Q: What does r2SCAN+D3(BJ) give for Hg (space group P6/mmm) (+1.6% uniaxial strain along [0001], other dimensions held) (remark: doubtful)?
A: The near-Fermi-level density of states (DOS, window half-width ≈ 0.2 eV) is 0.152 states/eV per atom.

Task: estimate the DFT-r2SCAN result for SnZrSi2O8 (space group Amm2) (at 1.5 GPa).
Answer: computed bandgap 3.54 eV

Q: What does SevenNet-l3i5 (machine-learned potential) give for CuScGaO4 (space group R3m)?
A: The compression modulus is 165 GPa.

Q: What does DFT-HSE06 give for ZrPN₃ (space group Amm2, orthorhombic)?
A: The computed minimum direct energy gap is 1.525 eV.

Task: estimate the DFT-PBEsol result for ZrW₄N₅ (space group I4/m, tetragonal).
Answer: formation energy from the elements -0.46 eV per atom

Task: estimate the DFT-PBE result for HfZrTi₂Se₈ (space group Pm, monoclinic).
Answer: computed bandgap 0.21 eV

Task: estimate the DFT-r2SCAN result for Hf₃Ti₃N₄ (space group R32, rhombohedral) (at 16 GPa).
Answer: volume change -5.943 %

Task: estimate the LAK result for AgSbO₃ (space group R3̄, rhombohedral) (on the lattice of NaSbO3).
Answer: computed bandgap 0.76 eV
As measured, AgSbO3 (R-3) has an optical gap of 2.5 eV (at room temperature, by spectroscopic ellipsometry, on a pressed pellet).

Task: estimate the DFT-PBEsol result for VNF (space group Cmmm) (remark: not the ground state).
Answer: ρ 4.448 g/cm^3, average nearest-neighbor distance 1.917 Å, unit-cell parameter a 6.267 Å, b lattice parameter 6.962 Å, c-axis lattice parameter 2.873 Å and mean distance d_avg of the 6 nearest atoms from the V site 1.966 Å

Q: What does mBJ give for anti-Ruddlesden-Popper Sr4Sb2O (space group I4/mmm)?
A: The directionally averaged hole effective mass (harmonic mean) is 0.369 m_0.

Q: What does DFT (LDA) give for NbReS₃Se (space group P3m1, trigonal)?
A: The near-Fermi-level density of states (DOS, window half-width ≈ 0.2 eV) is 0.748 states/eV per atom.

Task: estimate the DFT-PBE result for B2 CoAl (space group Pm-3m).
Answer: near-Fermi-level density of states (DOS, window half-width ≈ 0.2 eV) 0.440 states/eV per atom and avg. Fermi velocity v_F 3.130 10⁵ m/s

Q: What does PBE+D3(BJ) give for HfSSe (space group P3m1, trigonal) (+1% biaxial strain in the (0001) plane)?
A: The atomic volume is 23.2 A^3/atom.

Task: estimate the LDA (VWN) result for La₂CoTiO₆ (space group Fm3̄m, cubic).
Answer: density of states at the Fermi level 0.217 states/eV per atom, DOS spin polarization near E_F 99.80 % and maximum spin magnetic moment on a single atom 0.865 μ_B
As measured, La2CoTiO6 (P21/c) has an ordered moment of 2.88 μB (for Co, 1.5 K, neutron powder diffraction).

Q: What does DFT-PBE give for TaNbN (space group Cm, monoclinic) (-1.6% biaxial strain in the (001) plane)?
A: The near-Fermi-level density of states (DOS, window half-width ≈ 0.2 eV) is 0.370 states/eV per atom, the strain energy E_s is 9.329 meV per atom and the average in-plane stress (tensile positive) is -7.516 GPa.

Q: What does PBEsol+U give for cubic CaMoO₃ (on the lattice of SrMoO3)?
A: The near-Fermi-level density of states (DOS, window half-width ≈ 0.2 eV) is 0.364 states/eV per atom.

Task: estimate the CHGNet 0.3.0+D3(BJ) (machine-learned potential) result for PbZnI₄ (space group P3m1, trigonal) (-1.2% biaxial strain in the (0001) plane).
Answer: strain energy E_s 0.951 meV per atom and average in-plane stress (tensile positive) -0.379 GPa

Q: What does SevenNet-0+D3(BJ) (machine-learned potential) give for ZrTiS₄ (space group P3̄m1, trigonal) (+1% biaxial strain in the (0001) plane)?
A: The strain energy E_s is 1.838 meV per atom and the average in-plane stress (tensile positive) is 1.469 GPa.

Task: estimate the MACE-MPA-0 (machine-learned potential) result for WMo (space group Cmme, orthorhombic) (-2% biaxial strain in the (010) plane).
Answer: atomic volume 15.5 A^3/atom

Q: What does DFT-PBE give for Ge₇Si (space group P3m1, trigonal) (+1% biaxial strain in the (0001) plane)?
A: The atomic volume is 23.9 A^3/atom.

Task: estimate the DFT-r2SCAN result for Ru₃Ir (space group P3̄m1, trigonal) (+2% biaxial strain in the (11-20) plane).
Answer: atomic volume 14.1 A^3/atom

Q: What does DFT-PBEsol give for Co₂P (space group Fm3̄m, cubic) (+0.75% biaxial strain in the (001) plane) (remark: without LO-TO splitting)?
A: The highest optical phonon frequency at Γ is 410 1/cm.

Task: estimate the DFT-PBEsol result for Hf₄VN₃ (space group P6₃/mmc, hexagonal) (on the lattice of Hf4AlN3).
Answer: near-Fermi-level density of states (DOS, window half-width ≈ 0.4 eV) 0.544 states/eV per atom, DOS spin polarization near E_F 21.58 % and maximum spin magnetic moment on a single atom 1.263 μ_B

Q: What does DFT-PBE give for MnNbP2 (space group P-3m1)?
A: The near-Fermi-level density of states (DOS, window half-width ≈ 0.2 eV) is 0.577 states/eV per atom, the avg. Fermi velocity v_F is 3.083 10⁵ m/s, the DOS spin polarization near E_F is -12.58 % and the maximum spin magnetic moment on a single atom is 2.058 μ_B.

Task: estimate the DFT-PBEsol result for Ru₁₁Rh (space group Amm2, orthorhombic) (+2.4% biaxial strain in the (010) plane, other dimensions held).
Answer: near-Fermi-level density of states (DOS, window half-width ≈ 0.4 eV) 0.891 states/eV per atom, strain energy E_s 37.70 meV per atom and average in-plane stress (tensile positive) 17.62 GPa

Task: estimate the PET-OMAD-S+D3(BJ) (machine-learned potential) result for MgZnO2 (space group Cm) (-1.5% biaxial strain in the (001) plane).
Answer: strain energy E_s 2.728 meV per atom and average in-plane stress (tensile positive) -2.579 GPa

Task: estimate the PBE+D3(BJ) result for VSnS4 (space group P3m1) (+0.5% biaxial strain in the (0001) plane).
Answer: magnetic moment per atom 0.17 μ_B/atom

Q: What does MACE-MPA-0 (machine-learned potential) give for Li₂TaNbO₆ (space group C2, monoclinic)?
A: The atomic volume is 12.6 A^3/atom.

Task: estimate the DFT-PBEsol result for α-ZrSi.
Answer: atomic volume 17.3 A^3/atom
When it is measured, the volume is 17.41 Å³/atom (diffraction).

Task: estimate the GW (G0W0@PBE) result for HfZrO₄ (space group Pc, monoclinic).
Answer: computed minimum direct energy gap 5.858 eV

Task: estimate the CHGNet 0.3.0 (machine-learned potential) result for K₅AuAs₂ (space group P6₃/mmc, hexagonal) (+1.6% biaxial strain in the (10-10) plane, other dimensions held).
Answer: strain energy E_s 1.694 meV per atom and average in-plane stress (tensile positive) 0.446 GPa

Task: estimate the DFT (LDA) result for ZrS2 (space group P42/nmc) (remark: doubtful).
Answer: mean electronic dielectric constant ε_∞ 15.91
As measured, ZrS2 (CdI2 type, P-3m1) has an electronic permittivity of 9.23 (in the basal plane, 298 K, infrared reflectance).